DFT results

When the (11-20) surface of Y2GaInN4 in R-3m (8.4 Å film) is calculated with HSEsol, the calculated energy gap is 1.67 eV.
We ran AM05 on the (0001) surface of ω-zirconium (8.3 Å film) and found that its calculated energy gap is 0.00 eV. Experiment gives bulk Zr (ω, P6/mmm) a band gap of 0 eV (a metal, no gap).
When trigonal ordered Cd<sub>0.5</sub>Zn<sub>0.5</sub>Te in P3m1, trigonal is calculated with GLLB-SC, the calculated energy gap is 1.32 eV.
When the (100) surface of orthorhombic HInO<sub>2</sub> in Pmn2<sub>1</sub>, orthorhombic (8.2 Å film) is calculated with HSE06@PBE, the calculated energy gap is 3.13 eV. Experimentally, HInO2 (Pmn21) has an optical gap of 3.7 eV (at an unstated temperature, by diffuse reflectance, on a powder).
When ilmenite-type lithium metaarsenate is calculated with PBE0@PBE, the calculated energy gap is 6.53 eV.
When an atomically thin sheet of monoclinic arsenic triselenide in C2/m, monoclinic (1 layer) is calculated with r2SCAN+D3(BJ), the calculated energy gap is 0.88 eV. Experiment gives bulk As2Se3 (amorphous) an optical gap of 1.76 eV (300 K, liquid quenched).
When the (100) surface of HfTiO4 in I-4m2 (7.8 Å film) is calculated with DFT (PBEsol), the calculated energy gap is 2.96 eV. In the lab, HfTiO4 (orthorhombic, Pbcn) shows an optical gap of 3.42 eV (film, as deposited, indirect allowed transition, XPS Hf:Ti 0.48:0.52, optical absorption).
When the (111) surface of cubic cuprous oxide in Pn-3m, cubic (7.3 Å film) is calculated with DFT (r2SCAN), the calculated energy gap is 0.76 eV. In experiments on bulk Cu2O (cuprite, Pn-3m), the band gap is 2.17 eV.
When 2H-BaMnO3 in P63/mmc is calculated with AM05, the calculated energy gap is 0.00 eV.
We ran DFT (r2SCAN) on the (010) surface of orthorhombic ordered In<sub>0.5</sub>Al<sub>0.5</sub>N in Pna2<sub>1</sub>, orthorhombic (10.0 Å film) and found that its calculated energy gap is 1.68 eV. In experiments on In0.5Al0.5N (alloy, wurtzite, P63mc), the optical gap is 2.56 eV (film, sputtered on sapphire, degenerate n-type 10^20-10^21 cm-3, Burstein-Moss shifted).
We ran WC on the (010) surface of triclinic Al<sub>5</sub>Cu<sub>2</sub> in P-1, triclinic (5.7 Å film) and found that its calculated energy gap is 0.00 eV.
When the (11-20) surface of rhombohedral Al<sub>2</sub>CTe in R3m, rhombohedral (5.4 Å film) is calculated with DFT (PBEsol) (remark: doubtful: the gap is so narrow that the bands may be crossed or inverted), the calculated energy gap is 0.14 eV.
When orthorhombic antimony telluride in Pnma, orthorhombic is calculated with HSE06@PBE, the calculated energy gap is 0.65 eV. When Sb2Te3 (phase not stated) is measured, the band gap is 0.3 eV (thermal gap, slowly crystallized samples; zero gap also reported).
We ran hybrid DFT (HSE06) on orthorhombic ordered Si<sub>0.5</sub>Ge<sub>0.5</sub>O<sub>2</sub> in C222<sub>1</sub>, orthorhombic and found that its calculated energy gap is 6.12 eV.
We ran DFT (LDA) on rhombohedral antimony triiodide in R-3, rhombohedral and found that its calculated energy gap is 1.89 eV. As measured, it has a band gap of 2.3 eV.
We ran LDA (VWN) on the (110) surface of cubic indium in Im-3m, cubic (10.7 Å film) and found that its calculated energy gap is 0.00 eV. In experiments on bulk In (I4/mmm), the band gap is 0 eV (a metal, no gap).
We ran DFT (PBE) on the (110) surface of orthorhombic Si<sub>4</sub>TiV in F222, orthorhombic (8.1 Å film) and found that its calculated energy gap is 0.00 eV.
We ran DFT (PBE) on orthorhombic ordered Hf<sub>0.5</sub>Ti<sub>0.5</sub>Si in Pmc2<sub>1</sub>, orthorhombic and found that its calculated energy gap is 0.00 eV.
When tetragonal Ru<sub>3</sub>Ta<sub>2</sub>Ti in P4/mmm, tetragonal is calculated with DFT (PBEsol), the calculated energy gap is 0.00 eV.
When tetragonal CNTiZr in P4/mmm, tetragonal is calculated with DFT (r2SCAN), the calculated energy gap is 0.00 eV.
When the (100) surface of orthorhombic barium zinc oxysulfide in Cmcm, orthorhombic (5.9 Å film) is calculated with HSEsol, the calculated energy gap is 3.22 eV. As measured, bulk BaZnOS (Cmcm) has a band gap of 3.9 eV (powder, diffuse reflectance).
When the (11-20) surface of rhombohedral Be<sub>3</sub>S<sub>2</sub>Te<sub>2</sub>Zn in R3m, rhombohedral (3.8 Å film) is calculated with hybrid DFT (HSE06), the calculated energy gap is 4.07 eV.
We ran AM05 on cubic boron antimonide and found that its calculated energy gap is 0.70 eV.
When GeSnO4 in P21/c is calculated with HSE06@PBE, the calculated energy gap is 2.47 eV.
We ran HSE06@PBE on an atomically thin sheet of monoclinic Mo<sub>2</sub>S<sub>6</sub>W in Cm, monoclinic (2 layers) and found that its calculated energy gap is 1.76 eV.
When the (110) surface of MgZrRuIn in P4mm (11.6 Å film) is calculated with DFT (PBE), the calculated energy gap is 0.00 eV.
When the (110) surface of zinc-blende tin carbide (10.8 Å film, hydrogen-capped) is calculated with DFT (r2SCAN), the calculated energy gap is 1.87 eV.
We ran hybrid DFT (HSE06) on the (11-20) surface of rhombohedral Al<sub>2</sub>CS in R3m, rhombohedral (5.2 Å film) and found that its calculated energy gap is 0.76 eV.
When monoclinic ordered In<sub>0.2</sub>Ga<sub>0.4</sub>Al<sub>0.4</sub>Sb<sub>0.4</sub>As<sub>0.6</sub> in Cm, monoclinic is calculated with DFT (r2SCAN), the calculated energy gap is 0.65 eV.
When the (010) surface of orthorhombic ordered MoAs<sub>0.5</sub>P<sub>0.5</sub> in Pmc2<sub>1</sub>, orthorhombic (6.4 Å film) is calculated with DFT (LDA), the calculated energy gap is 0.00 eV.
When the (11-20) surface of trigonal ordered Mg<sub>0.5</sub>Cd<sub>0.5</sub>S<sub>0.5</sub>Te<sub>0.5</sub> in P3m1, trigonal (4.3 Å film) is calculated with HSE06@PBE, the calculated energy gap is 3.49 eV.
We ran HSEsol on tetragonal InN<sub>3</sub>Sc<sub>2</sub> in P4/mmm, tetragonal and found that its calculated energy gap is 1.25 eV.